Compound	Space group	Case	lab value	Functional	Remark	Result
B20 CoSi	P213	Cd substituting for Si, 1 in 16	-	DFT (r2SCAN)	-	substitution energy 2.99 eV
(1 0 0)-oriented Pd8 Ta1 surface	I4/mmm	4.1 Å film	-	BLYP	-	density of states within about 0.2 eV of the Fermi level 1.234 states/eV per atom
(1 0 0)-oriented Al4 Ga2 La1 surface	Cmmm	6.3 Å film	-	hybrid DFT (HSE06)	-	calculated band gap 0.00 eV
(1 1 0)-oriented Ga1 O1 Sc3 surface	Cmcm	12.7 Å film	-	DFT-LDA	doubtful: it includes the strain energy of another functional's geometry	surface energy 1.77 J/m²
(0 1 0)-oriented La1 Ru1 Si2 surface	P2₁/m	6.1 Å film	-	HISS+SOC	doubtful: it includes the strain energy of another functional's geometry	surface energy 1.62 J/m²
Ba3SrSeTe3	Amm2	-	-	hybrid DFT (HSE06)	doubtful	mean electron mass 0.37 electron masses
LuScV2O8	I-4	-	-	DFT (r2SCAN)	-	energy of mixing from ScVO4 and LuVO4 in the I41/a structure 6.097 meV/atom
Pd4 Sc2 Y1 Zn1	R3̄m	In_Zn center, 1 in 4	-	optB88-vdW	-	density of states within about 0.4 eV of the Fermi level 0.634 states/eV per atom
RuAl2	I4/mmm	Cd substituting for Ru, 1 in 16	-	DFT (r2SCAN)	-	substitution energy 3.53 eV
Sc7 Te1	Cmcm	S_Te center, 1 in 4	-	DFT-LDA	-	density of states within about 0.4 eV of the Fermi level 1.390 states/eV per atom
(0 1 0)-oriented Te1 Zn1 surface	Pmmn	6.6 Å film	-	hybrid DFT (HSE06)	-	mean distance to the nearest neighbour 2.627 Å; distance between the film's outermost nuclei 4.478 Å; shortest distance between two atoms 2.606 Å
Nb1 S8 Sn2 V1	P2/m	-	-	rVV10	-	density of states within about 0.4 eV of the Fermi level 0.326 states/eV per atom; spin polarisation near the Fermi level 64.63 %; largest spin moment on one atom 1.496 μB
Ag2 S1	P2₁2₁2₁	-	Ag2 S1 (P21/c): formation enthalpy = -32 kJ/mol (298 K, thermochemical tables)	SOGGA	doubtful: it includes the strain energy of another functional's geometry	energy of formation -0.01 eV per atom
(1 1 0)-oriented Au1 Ru1 Ta1 surface	I4mm	9.3 Å film	-	LAK	doubtful: it includes the strain energy of another functional's geometry	surface energy 1.72 J/m²
Bi1 Mo1 Ti4	C2/m	-	-	HSEsol	-	calculated band gap 0.00 eV
Ni1 O10 Se2 V2	P1̄	-	-	hybrid DFT (HSE06)	-	calculated widest gap near the Fermi level 3.299 eV; calculated gap between filled and empty levels 3.299 eV; largest spin moment on one atom 1.758 μB
TaWC	P-3m1	neutral C vacancy (next to 6 Ta), 48-atom cell, from the pure elements	-	PET-MAD-S 1.6 (machine-learned potential)	-	defect formation energy 2.78 eV
ZrNbNiP	P21/m	(010) surface, 5.3 Å film	-	HISS	doubtful: it includes the strain energy of another functional's geometry	surface energy 2.50 J/m²
(1 1 0)-oriented Mo1 Nb4 surface	I4/m	10.3 Å film	-	hybrid DFT (HSE06)	-	density of states within about 0.2 eV of the Fermi level 0.782 states/eV per atom
(101̄0)-oriented Bi1 Cs2 F6 surface	P3̄m1	22.4 Å film	-	DFT (PBEsol)	-	surface energy 0.13 J/m²
(1 0 0)-oriented As1 Nb3 P2 surface	Fdd2	3.6 Å film	-	MGGAC	-	electron affinity 4.41 eV
glaserite-type K₃NaMo₂O₈	P3̄m1	neutral Fᵢ center, 42-atom cell	-	MS0	-	calculated gap between filled and empty levels 1.961 eV
Be1 Cu2 S4 Si1	I4̄2m	I_S center, 1 in 20	-	DFT-LDA	-	net spin moment of the cell 0.997 μB; largest spin moment on one atom 0.198 μB
(101̄0)-oriented Cr1 K1 S2 surface	P3̄m1	12.4 Å film	-	hybrid DFT (HSE06)	-	surface energy 0.45 J/m²